formula	symmetry	system	theory	result	observed
Er3O3BrCl2	C2/m	-	GGA-PBE	density 6.05 g/cm³; energy above competing phases 39 meV/atom	-
Zn3Se3·8H2O	P21	-	r2SCAN meta-GGA	volume 11.3 Å³ per atom	-
Rh2O3	R-3c	-	r²SCAN+rVV10	energy of formation -0.93 eV per atom	Rh2O3 (phase not stated): formation enthalpy = -383 kJ/mol (298 K)
antimony	C2/c	-	GGA-PBE	volume 30.7 Å³ per atom	Sb (R-3m): volume = 29.99 Å³/atom (78 K, diffraction)
SrCrO2	P4/mmm	-	r²SCAN+rVV10	bulk modulus 125 GPa	-
URu2Sn	Fm-3m	-	GGA-PBE	density 12.64 g/cm³; cohesive energy 5.96 eV/atom; states at Fermi level 1.16 per eV per atom	-
sodium hydrogen sulfate	P1	-	evGW0 from PBE	least direct gap by evGW0 10.13 eV	-
Be3O(CN2)2	I-4m2	-	r2SCAN meta-GGA	density 2.33 g/cm³; cohesive energy 5.86 eV/atom	-
NbFeP	Pnma	-	r2SCAN meta-GGA	density 7.91 g/cm³; energy above competing phases -49 meV/atom; cohesive energy 5.61 eV/atom; states at Fermi level 0.26 per eV per atom	-
strontium cobaltite	I4/mmm	-	r²SCAN+U	density 5.70 g/cm³; energy above competing phases 62 meV/atom; states at Fermi level 0.21 per eV per atom	SrCoO3 (perovskite, Pm-3m): density = 5.605 g/cm³ (from unit-cell volume)
Cu2ZnO4	I41/amd	spin polarisation off	r2SCAN meta-GGA	volume 10.9 Å³ per atom	-
K3OsO6	P21	-	r2SCAN meta-GGA	density 4.04 g/cm³; energy above competing phases 65 meV/atom; cohesive energy 4.18 eV/atom	-
Ni3Mn2O6	C2	-	r²SCAN+U	energy of formation -1.53 eV per atom	-
LiCoNbO4	P4122	-	r²SCAN+U	energy of formation -2.38 eV per atom	-
antifluorite sodium telluride	-	-	G0W0 with the Bethe-Salpeter equation (from r²SCAN)	computed optical gap by G0W0 and the Bethe-Salpeter equation 3.77 eV; energy of the lowest direct exciton by G0W0 and the Bethe-Salpeter equation 3.77 eV; binding energy of the lowest singlet exciton on G0W0's levels 0.25 eV	-
PtZnGa	F-43m	-	r2SCAN meta-GGA	net moment 0.00 μB per atom	-
RbAuBr3	C2/m	-	HSE06 hybrid DFT	computed band gap 0.85 eV	-
Lu2TlPb2	I4/mmm	-	r2SCAN meta-GGA	density 11.63 g/cm³; energy above competing phases 188 meV/atom; cohesive energy 3.50 eV/atom; states at Fermi level 0.68 per eV per atom	-
Au2BrCl	C2/m	-	r²SCAN+rVV10	energy of formation -0.18 eV per atom	-
AuRhTeBr2	P21/m	-	HSE06 hybrid DFT	computed least direct gap 1.71 eV	-
VCr4GeB2	I4/mcm	-	r2SCAN meta-GGA	volume 10.7 Å³ per atom	-
KHgCd	Pmna	-	r2SCAN meta-GGA	volume 31.5 Å³ per atom	-
Cs3V2O5F4	P-1	-	r2SCAN meta-GGA	net moment 0.00 μB per atom	-
cesium zirconium iodide	Fm-3m	-	r²SCAN+rVV10	energy to give off solid I 1.42 eV per I atom; mass that the first step gives off as I 11.3 %	-